Simulation summary

compound  space group  system  experiment  theory  remark  bulk modulus B0 [GPa]
In2B2P3Sb  #38  -  -  PET-OMat-S (machine-learned potential)  doubtful: it relaxed to a cell whose proportions differ from the given one's by over 8%  74
W2TiTa  #10  -  -  SevenNet-0 (machine-learned potential)  -  215
Sc3InN4  P4/mmm  -  -  PET-OMat-S (machine-learned potential)  -  183
NiSc3BC3  #8  -  -  SevenNet-0 (machine-learned potential)  -  148
Be3HgS4  #156  -  -  SevenNet-0 (machine-learned potential)  -  68
Pd6PtFe  #63  -  -  EAM (force field)  -  197
Sn3ScGe4  #221  -  -  LDA  -  70
Be2Cd2S3Te  #156  -  -  PBE  -  55
BaCoOSe  Cmcm  -  -  PET-OMat-S (machine-learned potential)  -  47
Al9Pt2  #14  -  -  PET-OMat-S (machine-learned potential)  -  110
TlCa2Li  #225  -  -  PBE+D3(BJ)  -  30
Al2CoRu  #123  -  -  PET-OMat-S (machine-learned potential)  -  180
Ga2InN2Sb  #44  -  -  PBEsol  -  93
W5Ta  #65  -  -  EAM (force field)  -  287
Ga2InP3  #156  in the InGa2As3 lattice  -  PBE  -  34
LiSrIn3P4  P-43m  -  -  MACE-MPA-0 (machine-learned potential)  -  53
ZnBeSeTe  #156  -  -  PET-OMat-S (machine-learned potential)  -  55
AlGa2Sb3  #156  -  -  PBE  -  45
AlGa4InP6  #156  -  -  PET-MAD-S 1.6 (machine-learned potential)  -  77
SnTiSr2O6  #123  -  -  MACE-MPA-0 (machine-learned potential)  -  155
Rb3Cl2Br  #187  -  -  PBE+D3(BJ)  -  16
TiHf3N4  #221  -  -  r2SCAN  -  290
open-framework Si (Si24)  Cmcm  -  bulk modulus 91 GPa (powder, synchrotron X-ray diffraction in a diamond anvil cell)  PBE  -  77
In6As5Sb  Pm  -  -  PBE  -  46
Al2InScN4  #82  -  -  PET-OMAD-S (machine-learned potential)  -  164
GeHfO4  #65  -  GeHfO4 (I41/a): bulk modulus 242 GPa  SevenNet-l3i5 (machine-learned potential)  -  210
CoNi2Sn6  P-3m1  -  -  SevenNet-0 (machine-learned potential)  -  84
rock salt SnTe  #225  -  bulk modulus 45.7 GPa (cubic, single crystal, 80 K, from single-crystal elastic constants)  r2SCAN  -  44
Cu4Ni3  #139  -  -  MACE-MPA-0 (machine-learned potential)  -  155
β-Co  -  -  bulk modulus 182 GPa (300 K)  PBEsol  -  250
wurtzite GaN  P63mc  -  bulk modulus 188 GPa (hexagonal)  PBEsol  -  193
Bi2NbTa  #8  -  -  PET-OMat-S (machine-learned potential)  -  110